DFT results

crystal & space group & system & theory & remark & computed band gap [eV] & experiment \\
\hline
stannite ZnCu$_{2}$GeSe$_{4}$ & - & strained +1.8% in shear between [001] and [100] & mBJ & - & 0.46 & unstrained ZnCu2GeSe4 (phase not stated): band gap 1.6 eV (direct) \\
NiRu$_{2}$Y$_{3}$ & P4/mmm & +1% biaxial strain parallel to (110) & DFT (PBEsol) & - & 0.00 & - \\
SnBaSSe & Pmm2 & lattice fixed to that of SrSnSSe & HSE06 hybrid DFT & - & 0.42 & - \\
BaMgAuGa2 & Imm2 & - & HSE06 hybrid DFT & - & 0.00 & - \\
Sc4Se3STe2 & C2 & on the lattice of Y4Se3STe2 & HISS & - & 2.58 & - \\
TaP & Cmcm & - & DFT-LDA & - & 0.00 & TaP (I41md): band gap 0 eV (metallic, no gap) \\
Ga$_{3}$V & I4/mmm & - & HSE06 hybrid DFT & - & 0.00 & - \\
Nb$_{3}$SeTe$_{8}$ & C2/m & strained +2.25% in shear between [100] and [010] & HSE06+D3(BJ) & - & 0.00 & - \\
AuScGe & F$\bar{4}$3m & uniaxial strain ε = +0.8% along [111] & GW (G₀W₀@HSE06) & - & 0.43 & - \\
Hf2TaAl & P4/mmm & - & rev-vdW-DF2 & - & 0.00 & - \\
Al$_{4}$NP$_{3}$ & Amm2 & +0.75% biaxial strain parallel to (001) & r2SCAN meta-GGA & doubtful: so small a gap may close between the k-points & 0.10 & - \\
NiPt$_{2}$Mg & Cmmm & strained +4.5% in shear between [010] and [100] & HSE06 hybrid DFT & - & 0.00 & - \\
CaF2 & Fm-3m & +2.25% shear strain between [110] and [001] & AM05 & - & 7.31 & unstrained CaF2 (Fm-3m): band gap 12.0 eV (298 K) \\
Ta2NbV3C3 & P3m1 & - & r²SCAN+D3(BJ)-ATM & - & 0.00 & - \\
GaIrLaCa & Amm2 & - & r²SCAN+SOC & - & 0.00 & - \\
tetragonal AgCuAl2Te4 & #82 & - & CAM-B3LYP & - & 4.55 & - \\
Ta$_{2}$Se$_{3}$ & P2$_{1}$/m & -2.4% biaxial strain parallel to (100) & HSE06 hybrid DFT & - & 0.00 & - \\
ordered Mg$_{0.2}$Cd$_{0.8}$Se & I$\bar{4}$ & - & B3LYP & - & 2.14 & - \\
hR24-WB$_{3}$ & - & - & HSE03 & - & 0.00 & - \\
Zn$_{2}$HgCdMg$_{2}$Te$_{6}$ & P2 & -2.4% biaxial strain parallel to (001) & DFT (PBEsol) & - & 0.36 & - \\
MoTaSe$_{2}$Te$_{2}$ & P3m1 & +0.8% biaxial strain parallel to (0001) & BEEF-vdW & - & 0.00 & - \\
ordered AlAs$_{0.5}$Sb$_{0.5}$ & I$\bar{4}$2d & +1.2% biaxial strain parallel to (001) & HSE06 hybrid DFT & - & 1.72 & - \\
GaAuZr & F$\bar{4}$3m & - & HSE06 hybrid DFT & - & 0.92 & - \\
Al$_{7}$Cu & P$\bar{1}$ & lattice fixed to that of AgAl$_{7}$ & HSE06 hybrid DFT & - & 0.00 & - \\